Computed values

Within r2SCAN, MgZnSi2O6 (I222) is found to have a crystallographic density Dx of 2.878 g/cm3, a ⟨dNN⟩ of 1.682 angstrom, a cell parameter a of 5.455 angstrom, a lattice constant b of 9.438 angstrom, a lattice constant c of 10.84 angstrom and a Zn–neighbour distance averaged over the 4 closest atoms of 1.944 angstrom.
Within HSE06, In4NPAs2 (P-42m) is found to have a DOS within ~0.2 eV of EF of 0.032 states/eV per atom, a Voigt–Reuss–Hill shear modulus of 33.54 GPa, an isotropic Young's modulus in the Voigt–Reuss–Hill (VRH) scheme of 87.40 GPa, an elastic stiffness c11 of 105.5 GPa, an elastic stiffness c12 of 58.50 GPa and an elastic stiffness c13 of 58.03 GPa.
In2Ga2NSb3 (P3m1) was studied in HSEsol, where its DOS within ~0.2 eV of EF equals 0.110 states/eV per atom.
Ba4Tl3InBi4 (Cm) (lattice parameters set to Ba4Tl3InSb4 values) was studied in r2SCAN, where its ⟨dNN⟩ equals 3.231 angstrom and its mean bond length between the Bi site and its 7 nearest neighbours equals 3.345 angstrom.
In5GaN2P2As2 (P1) was studied in HSE06, where its cell volume per atom equals 21.6 A^3/atom.
Within PET-MAD-S 1.6 (machine-learned potential), Ba3SrGa4Si4 (P-6m2) is found to have a lowest optical phonon frequency at Γ (imaginary shown as negative) of -44.09 cm-1.
Experimentally, GaP (F-43m) has a volume of 20.24 Å³/atom (diffraction). Within GFN1-xTB (tight binding), GaP (P42/mnm) is found to have a cell volume per atom of 23.7 A^3/atom.
Within HSE06+BSE, TlSbF6 (C2/m) ((001) in-plane biaxial strain of +1%, no out-of-plane cell relaxation) is found to have an Eb (lowest direct exciton) of 2.518 eV, an energy of the first bright exciton of 3.529 eV and a refractive index at 589 nm including excitonic effects of 1.710.
Within HSE06, In5As4Sb (I-4m2) is found to have a computed minimum vertical band gap of 0.213 eV.
Within HSE12s, Ni2AuGa (P4/mmm) (remark: without LO-TO splitting) is found to have a top zone-centre optical mode of 239 cm-1.
Within HSE06, Li3WO3F3 (R3) is found to have an elastic stiffness c33 of 129.8 GPa, an elastic stiffness c44 of 24.83 GPa, a Poisson's ratio (Voigt–Reuss–Hill average) of 0.279, a polycrystalline longitudinal sound velocity of 4.676 km s⁻¹, a transverse acoustic velocity vT in polycrystalline form of 2.590 km s⁻¹ and an elastic-constant Debye temperature TD of 393.7 K.
Na2SiP2 (Ibam) was studied in vdW-DF-C09, where its direction-averaged hole mass mh (harmonic mean) equals 1.113 m₀.
MgBe2P2 (P-3m1) was studied in PET-OMat-S+D3(BJ) (machine-learned potential), where its cell volume per atom equals 13.7 A^3/atom.
Within LDA, Hg4Se3Te (R3m) is found to have a lowest optical phonon frequency at Γ (imaginary shown as negative) of 17.15 cm-1.
ZrV2C2 (Immm) was studied in r2SCAN, where its total EPC strength λ equals 0.236 and its electronic mean free path at T = 300 K equals 10.21 nm.
Within r2SCAN, TiWGe (P4/nmm) is found to have a crystallographic density Dx of 10.98 g/cm3, a ⟨dNN⟩ of 2.590 angstrom, a cell parameter a of 3.594 angstrom, a lattice constant c of 7.124 angstrom and a mean bond length between the W site and its 5 nearest neighbours of 2.629 angstrom.